Q: What does PBEsol+D3 give for zinc-blende ZnS (F-43m) (at 12 GPa)?
A: The theoretical electronic band gap is 3.09 eV.
Experiment gives ZnS (sphalerite, F-43m) a band gap of 3.8 eV (p-type).

Task: estimate the PW91 result for Ta3W (P4/mmm, tetragonal) (fixed WMo3 cell).
Answer: theoretical electronic band gap 0.00 eV

Q: What does TPSS give for AlBAs2 (P-4m2, tetragonal) (-0.5% uniaxial deformation along [100])?
A: The theoretical electronic band gap is 0.65 eV.

Q: What does DFT-PBE give for stishovite (silicon dioxide) (P4_2/mnm, tetragonal)?
A: The theoretical electronic band gap is 5.39 eV.
As measured, it has an optical gap of 8.75 eV (single crystal, 290 K, optical absorption threshold).

Q: What does DFT (LDA) give for RhCuIn2 (P4/mmm)?
A: The theoretical electronic band gap is 0.00 eV.

Task: estimate the PBE0@PBE result for LiBeP (P4/nmm).
Answer: theoretical electronic band gap 2.48 eV

Task: estimate the RPBE+D3 result for zinc-blende gallium antimonide (1 GPa).
Answer: theoretical electronic band gap 0.38 eV
Experimentally, GaSb (sphalerite, F-43m) at ambient pressure has a band gap of 0.68 eV (298 K).

Q: What does r²SCAN+SOC give for yttrium dicarbide (P6/mmm, hexagonal) (fixed YB2 cell)?
A: The theoretical electronic band gap is 0.00 eV.
As measured, unstrained YC2 (I4/mmm) has a band gap of 0 eV (a metal, no gap).